DFT results

CsCl-type TmAu [No. 221] by MACE-MPA-0 (a learned potential that was trained on PBE), at its own relaxed structure and not DFT's -> formation energy per atom -0.90 eV/atom
rutile ZnF2 [P42/mnm] by OFR2 -> G (polycrystalline average) 29.4 GPa, E (polycrystalline average) 81.3 GPa, ν (polycrystalline) 0.383, elastic stiffness constant C11 122 GPa, elastic stiffness constant C12 109 GPa, elastic stiffness constant C13 99.6 GPa [lab value: shear modulus = 39.4 GPa, Poisson's ratio = 0.341 (rutile, 298 K, Hill average of single-crystal constants, ultrasonic pulse), C11 = 125.5 GPa, C12 = 91.8 GPa, C13 = 83 GPa]
Cs₂In₂(Te₄O₁₀)(TeO₃)₂ [No. 2] by PBEsol -> calculated minimum direct band gap 3.02 eV
ZnSeO₃ (zinc selenite) [No. 61] by vdW-DF-cx -> formation energy per atom -1.13 eV/atom [lab value: ZnSeO3 (phase not stated): formation enthalpy = -155.9 kcal/mol (298 K)]